Simulation summary

crystal & space group & system & functional & remark & result & lab value \\
\hline
MgZnO2 & P4/mmm & -1.5% uniaxial strain along [110] & DFT-PBEsol & - & average lateral strain 0.483 % & - \\
wurtzite ZnO & P63mc & +1.5% biaxial strain in the (0001) plane & PW91 & - & calculated electronic band gap 0.85 eV & unstrained ZnO (P63mc): band gap = 3.2 eV (300 K) \\
N8Si3Zr3 & R3 & ε_biax = -2.4% in the (0001) plane & PET-OMat-S (machine-learned potential) & - & strain energy 11.99 meV atom⁻¹; average in-plane stress (tensile positive) -7.034 GPa & - \\
pyrophanite (MnO3Ti) & - & ε_biax = -4.5% in the (0001) plane & revTPSS & doubtful & CBM effective mass 2.15 mₑ & - \\
CdSSeZn & Pmm2 & - & DFT-PBE & - & volume 24.7 A^3/atom & - \\
GePd2Si & P2_1/m & [001], [100] shear strain component = +1.5% & DFT (r2SCAN) & - & mean nearest-neighbor separation 2.463 angstrom; shortest Pd nearest-neighbour distance 2.440 angstrom; largest Pd–ligand distance in the first coordination shell 3.102 angstrom & - \\
GaAlN2 & P3m1 & -3% biaxial strain in the (0001) plane & DFT-PBE & - & strain energy 28.82 meV atom⁻¹; average in-plane stress (tensile positive) -14.28 GPa & - \\
WC-type MoP & - & - & DFT-PBEsol & - & formation enthalpy -0.76 eV per atom & - \\
SSiZn3 & P3m1 & - & DFT (r2SCAN) & - & ρ_calc 4.522 g/cc; mean nearest-neighbor separation 2.321 angstrom; lattice constant a 3.971 angstrom; c 6.889 angstrom; average nearest-neighbor distance at the 10-coordinate Zn site 3.007 angstrom & - \\
Na2CuP & Cmcm & +2.4% uniaxial strain along [100], other dimensions held & DFT-PBEsol & - & mean nearest-neighbor separation 2.610 angstrom; shortest Na nearest-neighbour distance 3.002 angstrom; largest Na–ligand distance in the first coordination shell 3.324 angstrom & - \\
Ge2Sb2Te5 & Cm & - & DFT-PBEsol & - & volume 30.1 A^3/atom & - \\
CLi & Immm & - & PET-MAD-S 1.6 (machine-learned potential) & - & volume 11.8 A^3/atom & volume = 11.99 Å³/atom (diffraction) \\
Fe2NiPt & Pmmm & - & EAM (force field) & without LO-TO splitting & maximum zone-center phonon frequency (no LO-TO splitting) 280 1/cm & - \\
PbBi6Te10 & R-3m & - & DFT (LDA) & - & formation enthalpy -0.25 eV per atom & formation enthalpy = -333 kJ/mol (298 K) \\
CO2 & P2_13 & - & r2SCAN+D3(BJ) & - & calculated electronic band gap 4.65 eV & - \\
Pt2SSe3 & C2/m & - & SevenNet-0 (machine-learned potential) & doubtful: it includes the strain energy of another functional's geometry & energy per atom referenced to the Pm atomic arrangement -7.076 meV atom⁻¹ & - \\
Cs2FH & R-3m & ε = +2.4% along [0001], all other strain components zero & DFT (LDA) & doubtful; without LO-TO splitting & maximum zone-center phonon frequency (no LO-TO splitting) 622 1/cm & - \\
CoRh & Pm-3m & - & rSCAN & doubtful: it includes the strain energy of another functional's geometry & total energy with respect to the P-6m2 structure -9.03 meV atom⁻¹ & - \\
trigonal Te & P3121 & - & DFT (LDA) & doubtful & Hill-averaged shear modulus GH 26.12 GPa; E_VRH 64.77 GPa; second-order elastic constant C11 61.33 GPa; second-order elastic constant C12 15.28 GPa; second-order elastic constant C13 37.90 GPa; second-order elastic constant C33 96.93 GPa & shear modulus = 16 GPa (trigonal), Young's modulus = 41 GPa, C11 = 32.7 GPa (trigonal, single crystal), C12 = 9.1 GPa (single crystal), C13 = 25 GPa (trigonal, adiabatic), C33 = 70 GPa (trigonal, single crystal) \\
O6Si2Sn & C2 & -0.5% uniaxial strain parallel to [100] & r2SCAN+D3(BJ) & - & calculated electronic band gap 3.82 eV & - \\
ZrCl4 & P2/c & - & optB88-vdW & - & volume 26.9 A^3/atom & volume = 27.82 Å³/atom (diffraction) \\
BaZrSi2O7 & Imma & - & DFT-PBE & - & harmonic mean of the directional hole effective masses 1.133 mₑ & - \\
BaSrZrTiO6 & Pmm2 & -2.4% uniaxial strain along [001] & hybrid DFT (HSE06) & - & calculated direct gap Eg,dir 3.854 eV & - \\
MoO6W & Pmm2 & +1.5% uniaxial strain parallel to [001] & MS2 & doubtful & CBM effective mass 0.24 mₑ & - \\